r²SCAN+U+V (U and V by linear response) run on WMnRbBr6 in Pmma, element: W finished: maximum atomic moment m_max within r²SCAN+U+V = 4.59 Bohr magnetons
r²SCAN+rVV10 run on Cd3K2As4 in Ibam finished: magnetic moment = 0.00 μB/atom
PBEsol run on TlAlF4 in C2/c finished: cell volume per atom = 13.6 Å³ per atom [experiment: TlAlF4 (P4/mmm): volume 13.87 Å³/atom (diffraction)]
r2SCAN run on lithium niobate-type MgGeO3 finished: rigidity modulus = 119 GPa, tensile modulus = 300 GPa
r²SCAN+U run on Li2VSiO5 in P4/nmm finished: calculated direct gap E_g^dir = 2.33 eV
r2SCAN run on KFeSe2 in C2/c finished: density ρ = 3.74 g cm⁻³, E_hull (compound itself excluded from the hull) = -56 meV/atom, cohesive energy = 3.57 eV atom⁻¹
r2SCAN run on Re5Si3 in I4/mcm finished: magnetic moment = 0.00 μB/atom
r2SCAN run on Cd2Tl2Te3 in Pnnm finished: magnetic moment = 0.00 μB/atom